Simulation summary

- Bi5SbSeTe8, nanosheet: DFT-PBE valence band maximum below the vacuum level 5.26 eV
- MgP2TiSe6 in C2, monoclinic: DFT (LDA) (remark: not the ground state) calculated VBM–CBM gap 0.00 eV
- RbCdSb in P4/nmm, tetragonal: DFT-r2SCAN lattice parameter a 4.931 Å, unit-cell parameter c 8.529 Å, density 5.118 g cm⁻³, mean nearest-neighbour (NN) spacing 3.223 Å, distance from cadmium to the closest atom in its first coordination shell 2.987 Å, d_max from Cd to its first coordination shell 2.987 Å; vs measured: a = 4.823 Å (single crystal, 100 K, single-crystal X-ray diffraction)
- NbWS3Te in P3m1, trigonal, +1.5% biaxial strain parallel to (0001): DFT-PBE density of electronic states g(E) within roughly 0.2 eV on either side of the Fermi level 0.861 states/eV per atom
- ZrSn3Te8 in R-3m, rhombohedral: PET-OMat-S (machine-learned potential) K0 21 GPa
- Sn2SSe, nanosheet, in-plane uniaxial ε = +3.2%, ⊥ shortest lattice translation: DFT-PBE valence band maximum below the vacuum level 4.46 eV
- TaNbP2 in Imm2, orthorhombic: DFT-PBE volume per atom 15.9 Å³ per atom
- Al2Rh in P4/mmm, tetragonal: PET-OMat-S (machine-learned potential) softest optical mode frequency at q = 0 (negative if unstable) 181.9 1/cm
- ScGaN2 in P4/mmm, tetragonal: DFT-PBE shear modulus (VRH average) 130.2 GPa, polycrystalline Young's modulus (Hill) 317.9 GPa, elastic modulus C11 396.7 GPa, elastic modulus C12 53.00 GPa, elastic modulus C13 125.6 GPa, elastic modulus C33 305.9 GPa
- zinc-blende gallium arsenide in F-43m, cubic, -1.5% biaxial strain parallel to (110): MACE-MPA-0 (machine-learned potential) strain energy Es 4.491 meV per atom, mean in-plane normal stress in the tension-positive convention -2.069 GPa
- FeIr3PtNi3 in P-4m2, tetragonal: PET-OMat-S (machine-learned potential) shear modulus (VRH average) 110.0 GPa, polycrystalline Young's modulus (Hill) 280.1 GPa, elastic modulus C11 308.8 GPa, elastic modulus C12 165.4 GPa, elastic modulus C13 151.9 GPa, elastic modulus C33 294.7 GPa
- ZrSnS4 in P2/m, monoclinic: DFT (LDA) (remark: without LO-TO splitting) highest Γ-point phonon frequency 336 1/cm
- YSc4N5 in C2/m, monoclinic, +1% biaxial strain parallel to (001): DFT-r2SCAN lattice parameter a 10.88 Å, unit-cell parameter b 3.278 Å, unit-cell parameter c 7.962 Å, density 4.571 g cm⁻³, mean nearest-neighbour (NN) spacing 2.239 Å, distance from nitrogen to the closest atom in its first coordination shell 2.193 Å
- InAlPSb in Pmm2, orthorhombic, under uniaxial strain of +1.2% in the [001] direction: PET-OMat-S (machine-learned potential) softest optical mode frequency at q = 0 (negative if unstable) 65.25 1/cm
- In3Ga2P2As3 in R3m, rhombohedral: r²SCAN+rVV10 volume per atom 24.8 Å³ per atom
- BaPbZr2O6 in Pmm2: DFT (LDA) (remark: doubtful) hole effective mass (harmonic mean over directions) 1.661 m_0